Computed values

With DFT (r2SCAN), we obtain for tetragonal AlScLa2O6 (I4/m, tetragonal) (+2% biaxial strain in the (001) plane) a lattice parameter along the a axis of 5.634 Å, a c-axis length of 7.788 Å, a D_calc of 5.987 g/cm3, an average nearest-neighbour interatomic distance of 2.043 Å, a shortest La–neighbor distance in the first coordination shell of 2.493 Å and a longest La–neighbour distance in the first coordination sphere of 2.819 Å. With DFT-PBE, we obtain for Ti6CN5 (C2/m) a lattice parameter along the a axis of 9.532 Å, a cell parameter along the b axis of 4.256 Å, a c-axis length of 6.031 Å, a D_calc of 5.283 g/cm3, an average nearest-neighbour interatomic distance of 2.118 Å and an interaxial angle β in the conventional cell of 108.4 deg. With DFT-PBE, we obtain for ScGaAl2N4 (Pm) (-0.8% biaxial strain in the (001) plane) (remark: without LO-TO splitting) a top zone-centre optical mode of 707 1/cm. With HSE06@PBE, we obtain for rhombohedral LiAgSb2F12 (R-3m, rhombohedral) a calculated bandgap of 3.83 eV. With HSE06@PBE, we obtain for orthorhombic ordered Hf0.25Zr0.75O2 (Pmmm, orthorhombic) a calculated bandgap of 5.43 eV. With HSE06@PBE, we obtain for K2TaNbO6 (Pm) a calculated bandgap of 3.82 eV. When KTa0.5Nb0.5O3 (alloy) is measured, the band gap is 3.6 eV. Calculations on In2PAs (R-3m) with PET-OMat-S (machine-learned potential) (remark: without LO-TO splitting) yield a top zone-centre optical mode of 180 1/cm. With DFT (r2SCAN), we obtain for monoclinic SnCd3Ga2O8 (Cm, monoclinic) a hole effective mass m_h* harmonically averaged over directions of 2.941 m₀. Calculations on orthorhombic OsTeSe (Pmn21, orthorhombic) with WC (remark: doubtful) yield a hole effective mass m_h* harmonically averaged over directions of 0.648 m₀. Calculations on trigonal ordered Cd0.5Zn0.5S (P3m1, trigonal) (+1% uniaxial strain along [0001]) with Stillinger-Weber (force field) yield a strain-induced change in total energy of 0.721 meV per atom and a longitudinal stress in uniaxial tension (+) or compression (−) of 1.026 GPa. With PBE+D3(BJ), we obtain for hexagonal ordered GaSe0.5S0.5 (P-6m2, hexagonal) (remark: without LO-TO splitting) a top zone-centre optical mode of 341 1/cm. In the lab, GaSe0.5S0.5 (alloy, layered hexagonal, P63/mmc) shows a highest zone-centre phonon of 340 cm⁻¹ (Raman spectroscopy). Calculations on tetragonal InH2F (P4/mmm, tetragonal) (-0.75% uniaxial strain along [001]) with PET-OMat-S (machine-learned potential) yield a mean atomic volume of 15.5 Å³/atom.